Simulation summary

According to HSEsol, ordered In0.5Ga0.5P (space group P3m1) has a theoretical band gap of 1.24 eV. When In0.5Ga0.5P (phase not stated) is measured, the band gap is 1.83 eV (p-type layer in tandem cell).

According to r2SCAN, In1 P1 S4 (space group I-4) (+3% uniaxial strain along [001]) has a theoretical band gap of 2.84 eV. Experimentally, unstrained In1 P1 S4 (I-4) has a band gap of 3.44 eV.